- CdHg2S6Zn3 (No. 1): PBEsol0 theoretical smallest direct gap 2.619 eV
- Sn2GeS6 (R-3), at 1 GPa: DFT-HSE06 theoretical smallest direct gap 2.161 eV
- Ge5Se3Sn2Te4 (No. 8), +3% biaxial strain in the (100) plane, other dimensions held: DFT-HSE06 theoretical smallest direct gap 0.389 eV
- α-AgGaO2 (R-3m), +1.5% biaxial strain in the (0001) plane: TPSSh theoretical smallest direct gap 2.778 eV, energy relative to the unstrained cell 4.548 meV/atom, mean in-plane stress, positive in tension 4.317 GPa [experiment: unstrained AgGaO2 (β, cristobalite structure, Pna21): band gap = 2.18 eV]
- BaK2Se4Si (No. 121): DFT (LDA) theoretical smallest direct gap 2.203 eV
- Se6TiW2 (No. 187): HISS theoretical smallest direct gap 1.476 eV
- I3Si (No. 148): HSE06+D3 theoretical smallest direct gap 4.033 eV
- K2O (R-3m), on the lattice of Tl2O: HSE06+D3(BJ) theoretical smallest direct gap 0.682 eV
- CuGe2P3 (No. 44): DFT-HSE06 (remark: doubtful) theoretical smallest direct gap 0.580 eV [experiment: CuGe2P3 (E1, F-43m): optical gap = 0.9 eV (powder, 300 K, diffuse reflection)]
- crystalline borazine (BH2N), at 1.5 GPa: non-SCC DFTB+LJ (tight binding) theoretical smallest direct gap 5.924 eV
- Cd2Mg3S3Se2 (No. 44), +1.6% biaxial strain in the (010) plane: mBJ theoretical smallest direct gap 3.148 eV
- Rn (No. 194): HSE06+D3 theoretical smallest direct gap 6.071 eV, hole mass (harmonic mean over directions) 1.697 m_e
- Ca2LaInS4 (P2/m), +2.4% biaxial strain in the (001) plane, other dimensions held: r2SCAN0 theoretical smallest direct gap 2.174 eV
- Ca2O8Si3 (No. 12), +1% biaxial strain in the (001) plane: PBEsol+D3(BJ) theoretical smallest direct gap 4.685 eV
- AsCuK4LiSb (No. 8): DFT-PBEsol theoretical smallest direct gap 1.229 eV
- HfZrSn2S8 (C2/m): HSE06@PBE theoretical smallest direct gap 1.210 eV
- CdO6TeTi (No. 163): DD-RSH-CAM theoretical smallest direct gap 5.512 eV
- Br2I2Sn (No. 15), at 0.5 GPa: MS1 theoretical smallest direct gap 2.402 eV
- RbNiO6I (P312), at 4.5 GPa: DD-RSH-CAM theoretical smallest direct gap 4.835 eV, median energy of the optical transitions 8.827 eV
- CrMgO6PbZn (No. 146): B1WC theoretical smallest direct gap 1.581 eV
- BrH3Si (No. 36): rVV10 theoretical smallest direct gap 4.421 eV
- CdPb3Te4 (No. 166), -2.4% biaxial strain in the (0001) plane: DFT-HSE06 theoretical smallest direct gap 1.252 eV, hole mass (harmonic mean over directions) 0.238 m_e, energy relative to the unstrained cell 8.104 meV/atom, mean in-plane stress, positive in tension -1.673 GPa
- CdHg3Zn4S8 (P3m1): r2SCANh theoretical smallest direct gap 1.265 eV
- AlGaSe3 (No. 36), +2% uniaxial strain along [001]: HSE06+D3(BJ) theoretical smallest direct gap 1.769 eV
- Mg2Pb3S5 (No. 139), on the lattice of Pb3Cd2S5: DFT-PBEsol theoretical smallest direct gap 0.601 eV
- F5SrY (No. 123), on the lattice of SrLaF5: DFT-r2SCAN theoretical smallest direct gap 6.611 eV
- In2MgN4Sn (No. 121), on the lattice of MgIn2GeN4: DFT-HSE06 theoretical smallest direct gap 1.731 eV
- BeSeTeZn (No. 25), -1% biaxial strain in the (010) plane: DD-r2SCANH+SOC theoretical smallest direct gap 2.465 eV
- O2Si (No. 87), on the lattice of GeO2: DFT-PBEsol theoretical smallest direct gap 3.922 eV [experiment: unstrained O2Si (P42/mnm): optical gap = 8.75 eV (single crystal, 290 K, optical absorption threshold)]
- Al3BGaP5 (No. 8), +1% uniaxial strain along [001]: DFT-r2SCAN theoretical smallest direct gap 1.415 eV
- Ba3O8Si2Sr (No. 38): LAK theoretical smallest direct gap 3.980 eV
- Cl2ILi (No. 194), at 0.5 GPa: N12-SX theoretical smallest direct gap 2.057 eV, hole mass (harmonic mean over directions) 0.904 m_e, median energy of the optical transitions 9.174 eV